Calculated properties

Crystal & Symmetry & Case & Functional & Remark & Result & experimental value \\
\hline
sodium silver telluride (NaAgTe) & Pnma & - & r2SCAN+rVV10 & - & energy of formation -0.6 eV per atom & - \\
Fe7Ni3 & C2/m & - & r2SCAN & - & volume 12 Å³ per atom & - \\
lanthanum silver antimonide (LaAgSb$_{2}$) & P4/nmm & (102)-oriented surface & r2SCAN+rVV10 & - & work function 3.9 eV & - \\
10H-SiC & P3m1 & Ni in an interstitial position ($\mathrm{Ni_{i}}$) & r2SCAN, against HSE06's band edges & - & defect's donor level, below the conduction-band bottom 2.22 eV; defect's deepest level, from the nearer band edge 0.68 eV & - \\
rock-salt ScS & Fm-3m & - & PBEsol & - & volume 17 Å³ per atom & volume 17.23 Å³/atom (diffraction) \\
CaSnF6 & R-3 & - & r2SCAN+U & - & shear modulus 13.2 GPa; Young's modulus 24.1 GPa & - \\
La2FeGaO6 & P21/c & - & r2SCAN+U & - & largest atomic moment 3.93 μB; magnetisation 0.00 T; lead of parallel spins over the best other order -175 meV per magnetic atom & - \\
copper niobium oxide (Cu$_{3}$Nb$_{2}$O$_{8}$) & P$\bar{1}$ & - & r2SCAN+U & - & density 5.59 g/cm³; energy above competing phases 16 meV/atom & - \\
Ce$_{4}$PbNa$_{4}$Rb$_{7}$F$_{24}$ & P2 & - & r2SCAN+U & - & density 4.32 g/cm³; energy above competing phases 73 meV/atom & - \\
lanthanum cobalt silicide (La$_{3}$Co$_{4}$Si$_{4}$) & I$\bar{4}$3m & - & PBEsol & - & shear modulus 62 GPa; Young's modulus 160 GPa & - \\
SnHgCu$_{2}$TeS$_{3}$ & Cm & O in an interstitial position ($\mathrm{O_{i}}$) & the study of a defect (r2SCAN, against HSE06's band edges) & - & defect's formation energy in mid-gap, under the growth that favours it 2.09 eV; interstitial's formation energy in mid-gap, from its element -0.48 eV & - \\
TiNF & Pmmn & - & r2SCAN & - & mean electron mass 0.81 electron masses & - \\
niobium gallium boride (Nb$_{4}$GaB) & Cmcm & - & r2SCAN & - & shear modulus 92 GPa; Young's modulus 238 GPa & - \\
CsSnS3 & P-1 & start: r²SCAN & GW (G0W0@r2SCAN) & - & calculated band gap 3.2 eV & band gap 2.44 eV (triclinic) \\
Al$_{2}$SrSi$_{2}$O$_{8}$ & P$\bar{3}$c1 & - & r2SCAN, harmonic & - & lowest optical phonon at Γ (negative if imaginary) by r2SCAN 69 cm⁻¹; highest phonon at Γ without the LO shift by r2SCAN 1270 cm⁻¹; lowest phonon among the waves that double the cell (negative if imaginary) by r2SCAN 36 cm⁻¹; most imaginary phonon (negative, or 0 if there is none) by r2SCAN 0 cm⁻¹; top of the phonon spectrum by r2SCAN 1270 cm⁻¹; mean phonon frequency by r2SCAN 493 cm⁻¹ & - \\
strontium tantalum oxide (Sr$_{3}$Ta$_{4}$O$_{12}$) & Im$\bar{3}$m & - & r2SCAN & - & net moment 0.0 μB per atom & - \\
TbSeO$_{3}$Cl(010) slab & Pnma & - & band alignment (HSE06, as a correction to r2SCAN) & about 0.4 eV more on a face of like energy; 4f levels left out & barrier for holes from cubic SiC by HSE06 1.80 eV & - \\
scheelite VHoO$_{4}$ & - & - & r2SCAN & - & static permittivity 15 & VHoO4 (I41/amd): static permittivity 13.3 (polycrystal, microwave dielectric measurement) \\
intermetallic Ta$_{2}$MnOs(111) slab & Fm$\bar{3}$m & - & r2SCAN & - & surface energy 2.7 J/m² & - \\
intermetallic Th$_{2}$Au$_{2}$Sn(201) slab & P4/mbm & - & the study of adsorption in BEEF-vdW (on RPBE's structures) & - & spread of the adsorption energy of H over BEEF-vdW's ensemble 0.13 eV; spread of the adsorption energy of CO over BEEF-vdW's ensemble 0.28 eV; spread of the adsorption energy of H less that of CO over BEEF-vdW's ensemble 0.18 eV & - \\
chalcopyrite CdGeP$_{2}$ & I$\bar{4}$2d & - & the study of doping limits (r2SCAN, against HSE06's band edges) & - & n-type doping limit below the conduction-band bottom 0.01 eV; p-type doping limit above the valence-band top -0.07 eV & - \\
wurtzite InAs & P63mc & Ni on In's site & the study of a defect (r2SCAN, against HSE06's band edges) & - & defect's formation energy in mid-gap, under the growth that favours it 1.67 eV & - \\
scandium hafnium nitride (ScHf$_{3}$N) & Pmn2$_{1}$ & yttrium dissolved at low concentration & r2SCAN & - & heat of solution of Y 0.53 eV; heat of solution of Y at saturation 0.53 eV; change of volume by one atom of Y 5.5 Å³ & - \\
intermetallic Mo$_{13}$Cr$_{3}$ & Amm2 & - & r2SCAN & - & largest atomic moment 2.12 μB; magnetisation 0.01 T; size of the spin polarisation at Fermi level 5 %; lead of parallel spins over the best other order -106 meV per magnetic atom & - \\
manganese cobalt boride (MnCoB$_{3}$) & Cmcm & - & r2SCAN & - & shear modulus 164 GPa; Young's modulus 402 GPa & - \\
Ca3Cu4Sn4 & Immm & (013) surface & r2SCAN & - & surface energy 0.8 J/m² & - \\
titanium niobium oxide (Ti$_{2}$NbO$_{6}$) & P4$_{2}$/mnm & (110)-oriented surface & r2SCAN & - & work function 4.7 eV & - \\
mercury cadmium telluride (HgCd$_{2}$Te$_{3}$) & Cc & - & HSE06 & - & complexity factor of the holes in HSE06 1.8; hole mass in HSE06, in the lightest direction 0.46 mₑ; hole mass in HSE06, in the heaviest direction 0.48 mₑ; least vertical distance from the holes' band to the next, near its edge, in HSE06 0.00 eV; assured complexity factor of the holes in HSE06 1.8; assured density-of-states mass of the holes in HSE06 0.70 mₑ & - \\
scheelite-type W$_{2}$BiNaO$_{8}$(112) slab & I$\bar{4}$ & - & r2SCAN+rVV10 & - & semilocal electron affinity 4.02 eV; semilocal ionisation energy 7.43 eV & - \\
Al2CS & I-42d & Ca on Al's site & the study of a defect (r2SCAN, along one configuration coordinate) & - & width of the defect's emission band at half its height, at 300 K 0.37 eV; defect's Huang-Rhys factor 6.9 & - \\
intermetallic Ti$_{3}$NiZn$_{2}$(110) slab & P4mm & spin-restricted & r2SCAN+rVV10 & - & work function 4.6 eV & - \\
holmium magnesium germanide (Ho$_{2}$MgGe$_{2}$) & P4/mbm & - & r2SCAN & 4f moments left out & net moment 0.0 μB per atom & - \\